First-principles data

Formula & Symmetry & Case & Functional & Remark & Result & lab value \\
\hline
silver indium sulfide & P4$_{1}$2$_{1}$2, #92 & - & r2SCAN meta-GGA & - & theoretical least direct gap 1.00 eV & AgInS2 (tetragonal chalcopyrite, I-42d): band gap = 1.87 eV \\
InSbSe & Pm & - & G0W0 from r²SCAN (with r²SCAN's spin-orbit coupling added) & - & theoretical least direct gap by G0W0 with spin-orbit coupling 1.83 eV; theoretical excess of the least direct gap over the band gap by G0W0 with spin-orbit coupling 0.27 eV & - \\
Ba2C12HF & P3m1 & - & r2SCAN meta-GGA & the magnetic order is undecided & largest atomic moment 0.06 μB; magnetisation 0.04 T; size of the spin polarisation at Fermi level 24 % & - \\
ZnMg$_{2}$TeO$_{6}$ & R3, #146 & temperature: 300 & Boltzmann equation in PET-MAD, on a structure that the potential relaxed and DFT didn't & - & mean lattice thermal conductivity at 300 K by the Boltzmann equation in a learned potential 6.39 W/(m K); lattice thermal conductivity in its best direction at 300 K by the Boltzmann equation in a learned potential 7.05 W/(m K); lattice thermal conductivity in its worst direction at 300 K by the Boltzmann equation in a learned potential 6.07 W/(m K); ratio of the best direction's lattice thermal conductivity to the worst's at 300 K by the Boltzmann equation in a learned potential 1.16; mean lattice thermal conductivity with one isotope of each element at 300 K by the Boltzmann equation in a learned potential 6.49 W/(m K); mean width of the phonons, as a share of their frequency, at 300 K by the Boltzmann equation in a learned potential 1.79 % & - \\
Sn$_{2}$OF$_{2}$ & C2/m, #12 & - & HSEsol & - & theoretical band gap 3.2 eV & - \\
SnBiLiS$_{4}$ & P4/nnc, #126 & - & r²SCAN+rVV10 & - & density 4.56 g/cm³; energy above competing phases 113 meV/atom; cohesive energy 3.47 eV/atom & - \\
3C-SiC & F-43m & - & r2SCAN meta-GGA & - & electronic permittivity 6.52; lowest optical vibration at Γ 799 cm⁻¹; highest vibration at Γ, with the longitudinal shift 979 cm⁻¹; mean frequency of the polar vibrations 799 cm⁻¹ & electronic permittivity = 6.5 (3C) \\
Se$_{11}$S & C2, #5 & - & r²SCAN+rVV10 & - & net moment 0.0 μB/atom & - \\
Al$_{10}$Ga$_{2}$CoSc$_{2}$ & P4/mmm, #123 & - & GGA-PBEsol & - & bulk modulus 93 GPa & - \\
Mg3P2 & P-3m1 & - & r²SCANh & without LO-TO splitting & top optical phonon 347 cm-1 & - \\
Cd$_{3}$HgSe$_{4}$ & P$\bar{4}$m2, #115 & - & HSE06 hybrid DFT & - & theoretical least direct gap 1.04 eV & - \\
cubic Laves phase Al$_{2}$Ca & - & - & r2SCAN meta-GGA & - & net moment 0.0 μB/atom & - \\
In$_{3}$Cd$_{2}$Co$_{2}$Sc$_{4}$ & P2/m, #10 & - & r²SCAN+DMFT at 600 K with a fixed double counting, paramagnetic, with an assumed rate for phonons & with mostly assumed scattering & resistivity at 600 K by DMFT 44 μΩ cm; paramagnet's Seebeck coefficient at 600 K by DMFT -4 μV/K & - \\
Si$_{16}$BC$_{14}$N & P1, #1 & - & HSE06 with spin-orbit coupling where it matters, at 300 K & - & density-of-states mass of the holes in HSE06 1.29 mₑ & - \\
CeThO4 & R-3m & - & HSE06 hybrid DFT & - & theoretical least direct gap 3.73 eV; theoretical band gap with spin-orbit coupling 3.50 eV; density 8.75 g/cm³; energy above competing phases 12 meV/atom & - \\
Zr$_{4}$N$_{3}$ & I4/mmm, #139 & - & r2SCAN meta-GGA & - & energy of formation -1.6 eV/atom & - \\
LaBa$_{3}$O$_{4}$ & C2/m, #12 & - & r2SCAN meta-GGA & - & bulk modulus 84 GPa & - \\
TiAgLiO$_{3}$ & R3c, #161 & - & HSE06 hybrid DFT & - & electronic permittivity 4.54; lowest optical vibration at Γ -83 cm⁻¹; highest vibration at Γ, with the longitudinal shift 805 cm⁻¹ & - \\
SnIn$_{2}$ & P$\bar{3}$m1, #164 & - & r²SCAN+rVV10 & - & plasma frequency along a 10.28 eV; plasma frequency along b 10.28 eV; plasma frequency along c 9.74 eV; highest plasma frequency of any direction 10.28 eV & - \\
Zr8N7 & C2/m & - & r2SCAN meta-GGA & - & shear modulus 134 GPa; Young's modulus 338 GPa & - \\
Zn$_{3}$Li$_{2}$Ge$_{3}$O$_{4}$N$_{4}$ & P$\bar{4}$, #81 & temperature: 300 & r2SCAN meta-GGA & - & lattice thermal conductivity along c at 300 K by the Boltzmann equation in r2SCAN 9.47 W/(m K) & - \\
lithium vanadium disulfide & P6$_{3}$mc, #186 & - & HSE06 hybrid DFT & - & theoretical band gap 1.5 eV & - \\
BiRbCs$_{2}$Te$_{3}$(010) surface & Pnma, #62 & - & r²SCAN+rVV10 & perhaps lowered by a distortion & surface energy 0.2 J/m2 & - \\
VO & Pmmn & temperature: 300, grain: 20 & Boltzmann equation in r²SCAN & without scattering by spins & mean lattice thermal conductivity at 300 K by the Boltzmann equation in r2SCAN 48.05 W/(m K); lattice thermal conductivity in its worst direction at 300 K by the Boltzmann equation in r2SCAN 37.41 W/(m K); ratio of the best direction's lattice thermal conductivity to the worst's at 300 K by the Boltzmann equation in r2SCAN 1.54; mean lattice thermal conductivity in r2SCAN at 300 K in grains of 20 nm 15.2 W/(m K) & - \\
BePa$_{2}$B$_{10}$ & I4/mmm, #139 & - & r2SCAN meta-GGA & - & net moment 0.0 μB/atom & - \\
Cu$_{3}$GeTa$_{3}$O$_{11}$ & R$\bar{3}$c, #167 & temperature: 300 & Boltzmann equation in r²SCAN+U & - & mean lattice thermal conductivity in r2SCAN+U at 300 K 2.63 W/(m K); lattice thermal conductivity in its worst direction at 300 K by the Boltzmann equation in r2SCAN+U 2.51 W/(m K); ratio of the best direction's lattice thermal conductivity to the worst's at 300 K by the Boltzmann equation in r2SCAN+U 1.14; mean width of the phonons, as a share of their frequency, in r2SCAN+U at 300 K 3.6 %; share of the lattice thermal conductivity that is tunnelling between modes at 300 K by the Boltzmann equation in r2SCAN+U 22.34 % & - \\
chalcopyrite zinc germanium arsenide & - & temperature: 300 & r2SCAN meta-GGA & - & lattice thermal conductivity in its best direction at 300 K by the Boltzmann equation in r2SCAN 20.21 W/(m K); mean lattice thermal conductivity with one isotope of each element at 300 K by the Boltzmann equation in r2SCAN 20.26 W/(m K); share of the heat-carrying phonons' scattering that is by four-phonon collisions at 300 K by the Boltzmann equation in r2SCAN 8.2 %; free path beyond which half of the heat is carried at 300 K by the Boltzmann equation in r2SCAN 212.9 nm; lattice thermal conductivity along a at 300 K by the Boltzmann equation in r2SCAN 19.35 W/(m K); lattice thermal conductivity along b at 300 K by the Boltzmann equation in r2SCAN 19.35 W/(m K) & thermal conductivity = 11 W/(m K) (300 K) \\
Sc$_{3}$BN & Imm2, #44 & - & r2SCAN meta-GGA & - & energy of formation -0.9 eV/atom & - \\
Be$_{2}$VTi$_{5}$B$_{10}$ & Amm2, #38 & - & r2SCAN meta-GGA & - & net moment 0.0 μB/atom & - \\
Al$_{2}$GaTlS$_{5}$ & Pna2$_{1}$, #33 & - & r2SCAN meta-GGA & - & net moment 0.0 μB/atom & - \\
InCa$_{2}$S$_{3}$ & P$\bar{3}$m1, #164 & - & r²SCAN+rVV10 & - & energy of formation -1.7 eV/atom & - \\
AuAsTe & C2/c, #15 & temperature: 600, bands: hse06, carriers: holes, doping: 19 & strained cells' stresses (r²SCAN+rVV10) & - & longitudinal modulus, as AMSET was given it 66 GPa & - \\